Calculated properties

Formula  Space group  experimental value  Method  Result
Y5Ru2  C2/c, #15  formation enthalpy = -191.1 kJ/mol (powder, direct synthesis calorimetry at 1473 K)  DFT-PBE  E_f -0.33 eV/atom
NbI2Cl3  P-1, #2  -  a symmetry test for polarity (on r2SCAN+rVV10's structure)  intrinsic ferroelectric switching field Esw 0.0 MV/cm